[HSE06] zinc-blende beryllium telluride, under +0.75% shear between [110] and [001]: calculated smallest direct gap = 4.412 eV, energy relative to the unstrained cell = 0.189 meV/atom, shear stress = 0.402 GPa [measured: unstrained BeTe (F-43m): smallest direct gap 4.2 eV]
[r2SCAN] PbSe6Sn5 (#12): volume = 27.6 Å³ per atom
[HSE06] GeO8Ti2Zr (#82): calculated band gap = 4.12 eV
[PBEsol] CaZn3O4 (P-4m2): bulk modulus = 125 GPa
[PET-MAD-S 1.6 (machine-learned potential)] ordered Ba0.25Ca0.75Ge2 (#155): lowest optical phonon at the zone centre (negative if imaginary) = -47.59 cm⁻¹
[LAK] GeHfO3 (#160): formation energy = -2.78 eV per atom
[r2SCAN] GaMgPd (#187) (remark: without LO-TO splitting): highest zone-center phonon frequency = 240 cm⁻¹
[PET-OMat-S+D3(BJ) (machine-learned potential)] Br6CuHfLi (#146), under +1.5% shear between [1-100] and [0001]: energy relative to the unstrained cell = 0.115 meV/atom, shear stress = 0.090 GPa
[MN15] O4SnZr (#119): calculated band gap = 6.66 eV
[HSE06] BiLaNa2S3Te (#6), under uniaxial strain of +1% in the [001] direction: calculated smallest direct gap = 2.682 eV
[HSE06] Co2In3Ti3 (#189): calculated band gap = 0.00 eV
[HSE12s+SOC] CaRh2Y (#225): calculated band gap = 0.00 eV
[r2SCAN+D3(BJ)-ATM] MgAs2 (Pna21): hole mass (harmonic mean over directions) = 0.876 m_e
[TPSS] strontium disilicide (#164): density of states within about 0.2 eV of the Fermi level = 0.193 states/eV per atom, mean Fermi velocity = 6.483 10⁵ m/s
[LDA (VWN)+SOC] Au2Pd (#139): density of states within about 0.2 eV of the Fermi level = 0.314 states/eV per atom, mean Fermi velocity = 8.737 10⁵ m/s
[MGGAC] gamma-silicon nitride (#227), biaxial ε_∥ = +1%, (111) plane: calculated band gap = 4.26 eV [measured: unstrained Si3N4 (Fd-3m): band gap 5.05 eV]
[SG4] Au6GeRb2Si (#160): formation energy = -0.15 eV per atom
[HSE06] Co4NbSc (#216), biaxial ε_∥ = -1%, (110) plane: volume = 12.4 Å³ per atom
[r2SCAN+rVV10] PbSSeZn (#187): density = 7.182 g/cm³, mean distance to the nearest neighbour = 2.756 Å, lattice constant a = 3.890 Å, lattice constant c = 13.54 Å, mean distance from the Zn site to its 7 nearest neighbours = 2.673 Å
[PBEsol+D3(BJ)] AsGeMgP (#24): bulk modulus = 67 GPa
[PET-OMAD-S (machine-learned potential)] Si5Sn (#44): volume = 22.0 Å³ per atom
[PBEsol] BaCa (Fd-3m) (remark: doubtful: two programs disagree under PBEsol): resistivity at 300 K = 76.9 μΩ cm
[r2SCAN] Pt2Ta (#71), at 12 GPa: lattice constant a = 2.788 Å, lattice constant b = 3.884 Å, lattice constant c = 8.411 Å, density = 20.82 g/cm³, mean distance to the nearest neighbour = 2.760 Å, shortest distance from Ta to its first shell of neighbours = 2.760 Å
[HSEsol] Cs3In2O6Tl (#12) (remark: doubtful: it includes the strain energy of another functional's geometry): energy of mixing from CsTlO2 and CsInO2 in the R-3m structure = 0.902 meV/atom
[r2SCAN+SOC] Al2GaSb3 (#44): formation energy = -0.25 eV per atom
[HSE06] ordered NbGa0.5Al1.5 (#166), at 6 GPa: volume = 15.0 Å³ per atom
[mBEEF] β″-Al3Mg: calculated band gap = 0.00 eV
[WC] TlSbF4 (C2) (remark: doubtful: it relaxed to a cell whose proportions differ from the given one's by over 8%): mean electron effective mass = 0.85 electron masses
[WC] AlAuTi (#107): formation energy = -0.47 eV per atom
[r2SCAN+D3(BJ)] bixbyite indium sesquioxide, biaxial ε_∥ = -1.5%, (111) plane: mean electronic relative permittivity = 4.272, long-wavelength refractive index (mean over directions) = 2.067 [measured: unstrained In2O3 (Ia-3): electronic permittivity 3.95; unstrained In2O3 (cubic, Tl2O3 type, Ia-3): refractive index 2.08 (at 589.3 nm)]
[LDA] Al4InPSb4 (#160): formation energy = -0.20 eV per atom
[GFN1-xTB (tight binding)] ordered Sn0.25Si0.625Ge0.125 (#6): highest zone-centre vibration of the computed cell = 472.6 cm⁻¹, energy of mixing from SnGe3 and SnSi3 in the R3m structure = -39.48 meV/atom